| formula | space group | functional | remark | formation energy [eV/atom] | measured |
|---|---|---|---|---|---|
| geversite (platinum diantimonide) | - | r2SCAN | - | -0.53 | formation enthalpy = -0.556 eV per atom (at 298 K, by direct synthesis calorimetry) |
| hexagonal Fe6PtNi | P-6m2 | MACE-MPA-0 (machine-learned potential) | - | 0.01 | - |
| trigonal Pb2SbCl | P3m1 | PET-MAD-S 1.6 (machine-learned potential) | - | -0.49 | - |
| KBiTi2O6 | I-42m | SevenNet-0 (machine-learned potential) | - | -2.42 | - |
| orthorhombic YScAl2N4 | Pmm2 | PET-MAD-S 1.6+D3(BJ) (machine-learned potential) | - | -1.68 | - |
| LiCu2P2 | I4/mmm | TPSS | doubtful: it includes the strain energy of another functional's geometry | -0.28 | - |
| tetragonal NaCuO2 (sodium cuprate(III)) | P4/mmm | PBE | - | -0.74 | - |
| Zn2TiGeO6 | R3 | MACE-MPA-0 (machine-learned potential) | - | -2.09 | - |
| tetragonal CsCaClI2 | P4/mmm | PBE | - | -1.92 | - |
| trigonal Li2RhAlO4 | P-3m1 | MACE-MPA-0 (machine-learned potential) | - | -1.87 | - |
| monoclinic Al3Ga3As4Sb2 | Cm | PBE | - | -0.31 | - |
| SnSi3C2Ge2 | Cmm2 | r2SCAN | - | 0.38 | - |
| Sr2IrO2S2 | I4/mmm | r2SCAN | doubtful: it includes the strain energy of another functional's geometry | -1.76 | - |
| SnPtCo2O4 | C2/m | PBEsol | - | -1.05 | - |
| cubic perovskite lanthanum aluminate | - | PBE | - | -3.31 | LaAlO3 (perovskite, R-3c): formation enthalpy = -1801.6 kJ/mol (298 K) |
| cubic Pt3Al | - | PET-OMat-S (machine-learned potential) | - | -0.70 | Pt3Al (P4/mbm): formation enthalpy = -280 kJ/mol (quoted from the de Boer 1988 and Pretorius 1991 compilations) |